{"compound": "silver tantalate (AgTaO3)", "space_group": "#167", "system": "zirconium incorporated on the tantalum sublattice, 1 in 8", "method": "HSE06 hybrid DFT", "remark": "doubtful", "total spin magnetic moment of the cell [μB]": 1}
{"compound": "ordered In0.4Al0.6P0.2As0.8", "space_group": "#8", "system": "(010) facet, 6.1 Å film", "method": "HSE06 hybrid DFT", "ionization energy [eV]": 5.7}
{"compound": "Ti7AgC8", "space_group": "#123", "system": "far pair", "method": "GGA-PBEsol", "density of electronic states g(E) within roughly 0.4 eV on either side of the Fermi level [states/eV per atom]": 0.235, "pair interaction energy E_int (negative values indicate attraction) [eV]": -0.295}
{"compound": "HgS", "space_group": "C2", "method": "rVV10", "cell volume per atom [Å³ per atom]": 25, "experiment": "HgS (F-43m): volume 25.05 Å³/atom (diffraction)"}
{"compound": "La3YPt8", "space_group": "#8", "system": "barium incorporated on the lanthanum sublattice (next to 4 La and 12 Pt), 1 in 9", "method": "r2SCAN+SOC", "remark": "doubtful: it includes the strain energy of another functional's geometry", "substitutional energy [eV]": 1.0}
{"compound": "L12 Fe3Ga", "system": "scandium incorporated on the gallium sublattice, 1 in 8", "method": "r2SCAN meta-GGA", "density of electronic states g(E) within roughly 0.4 eV on either side of the Fermi level [states/eV per atom]": 0.474, "DOS spin polarization near EF [%]": -49.86, "total spin magnetic moment of the cell [μB]": 57.27, "largest local spin magnetic moment μ_spin [μB]": 2.557}
{"compound": "Hf2ZrRhAu2Al3", "space_group": "#38", "system": "(010) facet, 11.6 Å film", "method": "r2SCAN meta-GGA", "surface formation energy [J/m^2]": 2.0}
{"compound": "ordered Cs0.4Na0.6Br", "space_group": "#12", "method": "r2SCAN meta-GGA", "remark": "doubtful", "direction-averaged hole mass mh (harmonic mean) [m_0]": 1.587}